InGaN2 [P-4m2]; HSE06@PBE; calculated bandgap: 1.29 eV [experiment: In0.5Ga0.5N (alloy, wurtzite, P63mc): band gap 1.75 eV (film, 295 K, optical absorption)]